Calculations on CGe6Sn (space group Cm, No. 8) with HISS yield a calculated band gap of 0.00 eV.
With rev-vdW-DF2, we obtain for AtCl2Li3 (space group Imm2, No. 44) (+2.4% (001) biaxial strain) a calculated band gap of 3.43 eV.
With r2SCAN+D3(BJ)-ATM, we obtain for AgCaTe3Y (space group Cmcm, No. 63) a calculated band gap of 1.01 eV.
Calculations on ordered BaZn2AlSi0.5Ge0.5 (space group Amm2, No. 38) (under uniaxial strain of -2.25% in the [001] direction, other dimensions fixed) with DFT (LDA) yield a calculated band gap of 0.00 eV.
With hybrid DFT (HSE06), we obtain for Se5Sn4Sr (space group Immm, No. 71) (uniaxial [010] strain of -2%) a calculated band gap of 0.42 eV.
With DFT (PBEsol), we obtain for ordered Na0.5Li0.5BeAs (space group P-3m1, No. 164) a calculated band gap of 1.31 eV.
With HSE12s, we obtain for ordered ZnS0.6Se0.2Te0.2 (space group R3m, No. 160) (+3% (10-10) biaxial strain) a calculated band gap of 0.79 eV.
With hybrid DFT (HSE06), we obtain for Al4Cr (space group Im-3m, No. 229) a calculated band gap of 0.26 eV.
With SCAN, we obtain for Au2Ge2ScY (space group P3m1, No. 156) a calculated band gap of 0.00 eV.
Measurements on unstrained ZnTe (sphalerite, F-43m) find a band gap of 2.2 eV. With DD-r2SCANH, we obtain for zinc telluride (space group F-43m, No. 216) (uniaxial [111] strain of +1.6%) a calculated band gap of 2.40 eV.
With TASK, we obtain for Cu2HgS4Si (space group I-42m, No. 121) a calculated band gap of 1.05 eV.
When Zn3N2 (anti-bixbyite, Ia-3) is measured, the optical gap is 1.49 eV (direct; sputtered polycrystalline film with about 5 at.% oxygen, Tauc plot). With hybrid DFT (HSE06), we obtain for zinc nitride (space group C2/m, No. 12) (remark: doubtful) a calculated band gap of 0.31 eV.
In the lab, Ni2B (I4/mcm) at ambient pressure shows a band gap of 0 eV (metallic, no gap). Calculations on Ni2B (space group I4/mcm) (at 8 GPa) with hybrid DFT (HSE06) yield a calculated band gap of 0.00 eV.
With DFT (PBEsol), we obtain for CaMgSe2 (space group Cmcm) a calculated band gap of 2.19 eV.
Calculations on B2Rh3Sc (space group P6/mmm, No. 191) (shear strain of +1.5% between the [0001] and [1-100] directions) with DFT (PBEsol) yield a calculated band gap of 0.00 eV.
Calculations on ordered Cd0.25Zn0.75Se0.5Te0.5 (space group Pm, No. 6) (-1.2% (010) biaxial strain) with hybrid DFT (HSE06) yield a calculated band gap of 1.54 eV.
With DD-RSH-CAM, we obtain for Ba2FN (space group R-3m, No. 166) (external pressure of 2 GPa) a calculated band gap of 2.51 eV.
Experimentally, unstrained FeGe (hexagonal kagome (CoSn type), P6/mmm) has a band gap of 0 eV (metallic, no gap). With hybrid DFT (HSE06), we obtain for hexagonal FeGe (space group P6/mmm) (-3.6% uniaxial strain along [1-100]) a calculated band gap of 0.00 eV.
With HSE12s+SOC, we obtain for TaPd5 (space group Cmmm) a calculated band gap of 0.00 eV.
Measurements on Cu3PSe4 (Pmn21) find a band gap of 1.35 eV (optical band gap). With hybrid DFT (HSE06), we obtain for copper selenophosphate (space group I-42m, No. 121) a calculated band gap of 1.27 eV.
Calculations on ScAlN2 (space group P3m1) (+2% biaxial strain in the (11-20) plane) with hybrid DFT (HSE06) yield a calculated band gap of 4.27 eV.
With DFT (PBEsol), we obtain for AgAuTeY2 (space group P-6m2, No. 187) (external pressure of 3 GPa) a calculated band gap of 0.00 eV.
With HLE17, we obtain for Ba2HfZrO6 (space group P4/mmm) (-0.8% biaxial strain in the (001) plane) a calculated band gap of 3.78 eV.
With RS-DDH, we obtain for HfZr2TiO8 (space group P-42m) (+1% biaxial strain in the (100) plane) a calculated band gap of 5.38 eV.